First-principles data

| compound | symmetry | case | functional | average volume per atom [A^3/atom] | measured |
|---|---|---|---|---|---|
| YV2Ru3 | P4/mmm | - | r2SCAN meta-GGA | 15.5 | - |
| UCdO4 | R-3m | biaxial ε_∥ = +3%, (0001) plane | mBEEF | 12.9 | unstrained UCdO4 (Cmmm): volume = 14.09 Å³/atom (diffraction) |
| Cs2SiAsP | Ima2 | - | PET-OMAD-S (machine-learned potential) | 33.3 | - |
| Au6Sn2Bi3Sb | Amm2 | uniaxial [001] strain of -1.6% | PET-MAD-S 1.6 (machine-learned potential) | 24.2 | - |
| Sc5Sb4Se | I4/m | - | GGA-PBEsol | 23.5 | - |
| Ti8AgAuAl6 | I4/mmm | - | r2SCAN meta-GGA | 16.2 | - |
| Sr2Cu2CdGe3 | Amm2 | - | GGA-PBEsol | 21.1 | - |
| LaCoIr4 | Cmmm | pressurized to 10 GPa | GGA-PBEsol | 16.0 | - |
| Hf2PdO | Cmcm | - | HSE06 hybrid DFT | 15.0 | - |
| MoRu2Ni | P4/mmm | - | LAK | 13.8 | - |
| cubic ScB12 | - | pressurized to 3 GPa | GGA-PBEsol | 7.6 | ScB12 (Fm-3m) at ambient pressure: volume = 7.80 Å³/atom (diffraction) |
| Cs5CoSeO2 | P4/mmm | - | LDA+U | 33.1 | - |